First-principles data

Cu₂GeS₃ in Imm2, under uniaxial strain of +2.4% in the [001] direction, other dimensions fixed by HSE06 hybrid DFT (remark: doubtful) -> calculated lowest direct bandgap 0.728 eV [experiment: unstrained Cu2GeS3 (Cc): band gap 1.59 eV (exciton photoluminescence)]
GaNaO₂ in R-3m, in the CuGaO₂ lattice by HSE06 hybrid DFT -> calculated lowest direct bandgap 3.692 eV
Cd₂SrO₃ in Immm, in the SrZn₂O₃ lattice by HSE03 -> calculated lowest direct bandgap 2.450 eV
SrBaTe₂ in R-3m by r2SCAN+D3(BJ)-ATM -> calculated lowest direct bandgap 2.546 eV